{"formula": "germanium disulfide", "sg": "#137", "measured": "GeS2 (I-42d): volume = 22.88 Å³/atom (diffraction)", "xc": "PET-MAD-S 1.6+D3(BJ) (machine-learned potential)", "mean atomic volume [Å3/atom]": 22.4}
{"formula": "Ga2AlBN4", "sg": "P-42m", "case": "+1.5% biaxial strain in the (001) plane", "xc": "DFT-PBEsol", "mean atomic volume [Å3/atom]": 9.7}